First-principles data

Task: estimate the r²SCAN result for rhombohedral PbCdS2 (lead cadmium sulfide) (R3m) (remark: doubtful: it includes the strain energy of another functional's geometry).
Answer: enthalpy of formation -0.60 eV/atom

Q: What does PET-OMAD-S (machine-learned potential) give for rhombohedral Ca2O8P2Sr (R-3m) (+1.2% uniaxial strain along [0001])?
A: The atomic volume is 11.8 Å³/atom.

Task: estimate the vdW-DF-C09 result for FeCo7 (P4/mmm) (-0.5% uniaxial strain along [100]).
Answer: net magnetic moment μ 1.70 μB/atom

Task: estimate the PET-OMat-S (machine-learned potential) result for cubic CMgNi3 (Pm-3m).
Answer: enthalpy of formation -0.16 eV/atom

Task: estimate the Stillinger-Weber (force field) result for trigonal ordered ZnS0.5Te0.5 (P3m1) (-1.5% uniaxial strain along [1-100]).
Answer: strain-induced change in total energy 2.117 meV per atom and stress along the uniaxial loading direction (positive for tension) -1.868 GPa

Task: estimate the GGA-PBE result for trigonal AgB2LiSi2 (P-3m1) (at 3 GPa).
Answer: a-axis length 3.410 Å, lattice parameter c 7.775 Å, D_calc 4.085 g/cm3 and mean nearest-neighbor separation 2.225 Å

Q: What does GGA-PBE give for cubic potassium bismuthate (Pm-3m) (on the lattice of KNbO3)?
A: The lowest optical phonon frequency at Γ (imaginary shown as negative) is 104.4 cm⁻¹.

Q: What does GGA-PBEsol give for tetragonal Cr2Tl intermetallic (I4/mmm) (+3% biaxial strain in the (001) plane)?
A: The a-axis length is 3.123 Å, the lattice parameter c is 9.183 Å, the D_calc is 11.43 g/cm3, the mean nearest-neighbor separation is 2.558 Å, the minimum first-shell coordination distance d_min of Cr is 2.433 Å and the maximum first-shell bond length around chromium is 2.433 Å.

Task: estimate the rev-vdW-DF2 result for NbC (R3m).
Answer: atomic volume 12.9 Å³/atom
Measurements on NbC (Fm-3m) find a volume of 11.16 Å³/atom (diffraction).

Task: estimate the GGA-PBE result for orthorhombic GeSe8Si2Sn (Imm2).
Answer: enthalpy of formation 0.01 eV/atom

Task: estimate the PET-OMAD-S (machine-learned potential) result for rhombohedral C3Ge2Si5 (R3m).
Answer: lowest optical phonon frequency at Γ (imaginary shown as negative) 70.34 cm⁻¹

Q: What does GGA-PBE give for CsLiH4SO5 (Cm) (+3% biaxial strain in the (001) plane, other dimensions held)?
A: The lowest optical phonon frequency at Γ (imaginary shown as negative) is 32.17 cm⁻¹, the ⟨ε∞⟩ is 2.356 and the direction-averaged n(0) is 1.535.